Simulation summary

Fe2Ni [Immm, no. 71] / PBEsol+DMFT / maximum long-time d-shell magnetic moment in the paramagnetic phase: 1.609 Bohr magnetons / largest instantaneous d-shell magnetic moment: 2.307 Bohr magnetons / quasi-particle mass in units of the bare band mass: 3.402
La3Pd4Hg4 [Immm, no. 71] / hybrid DFT (HSE06) / electronic density of states near the Fermi level (within about 0.4 eV): 0.451 states/eV per atom
C7H5Br2NO2 [P-1, no. 2], uniaxially strained by +3% along [001] / r2SCAN+D3(BJ) / cell volume per atom: 12 Å³/atom; vs experiment: unstrained C7H5Br2NO2 (P-1): volume = 12.35 Å³/atom (293 K, diffraction)
ordered Ti0.25Zr0.75O2 [P-4m2, no. 115] / MACE-MPA-0 (machine-learned potential) / E_f: -3.3 eV/atom
La2NiSnO6 [P4/mmm, no. 123] / revTPSS (remark: doubtful: it includes the strain energy of another functional's geometry) / E_f: -2.3 eV/atom
Ni2CuAl3 [P3m1, no. 156] / r2SCAN+rVV10 / E_f: -0.2 eV/atom
LaInGeN2O2 [P3m1, no. 156] / WC / cell volume per atom: 16 Å³/atom
MgAl2GeO6 [P-3m1, no. 164], -2.4% biaxial strain in (0001), no Poisson relaxation / rev-vdW-DF2 / E_strain: 16.96 meV per atom / average in-plane stress (tensile positive): -10.90 GPa
InAl3P4 [Amm2] / DFT (r2SCAN) / conduction-band effective mass: 0.33 m_e
rock-salt TaC, (111) plane strained biaxially by -3.6% / DFT (PBEsol) / electronic density of states near the Fermi level (within about 0.2 eV): 0.293 states/eV per atom / average vF: 9.925 10⁵ m/s / E_strain: 63.20 meV per atom / average in-plane stress (tensile positive): -26.88 GPa
La2Ni4CuSi3 [P-4m2] / SevenNet-0 (machine-learned potential) / stiffness matrix element C44: 34.47 GPa / Hill-averaged Poisson ratio: 0.390 / polycrystalline longitudinal sound velocity: 4.727 km s⁻¹ / polycrystalline shear wave velocity: 2.010 km s⁻¹ / Debye temperature ΘD from the average sound velocity: 267.4 K
ordered Mg0.2Hg0.8S0.4Se0.6 [R3m, no. 160], -2.25% biaxial strain in (0001), no Poisson relaxation / hybrid DFT (HSE06) / calculated band gap Eg: 0.4 eV
2H-NbSe2 [P63/mmc] / rVV10 (remark: doubtful: a label or description may not fit the structure that was computed) / cell volume per atom: 23 Å³/atom; vs experiment: volume = 21.44 Å³/atom (diffraction)
Mn7Fe2O6 [C2/m, no. 12], constrained to the Mn7Ga2O6 lattice / DFT (r2SCAN) / electronic density of states near the Fermi level (within about 0.4 eV): 0.349 states/eV per atom / spin polarisation in the vicinity of the Fermi level: -34.09 % / maximum local spin moment: 3.750 Bohr magnetons
YPdAl5 [P4/mmm, no. 123] / r2SCAN+D3(BJ)-ATM / cell volume per atom: 18 Å³/atom
rock-salt YN, (110) plane strained biaxially by -1.6% / DFT (r2SCAN) / E_strain: 9.611 meV per atom / average in-plane stress (tensile positive): -6.490 GPa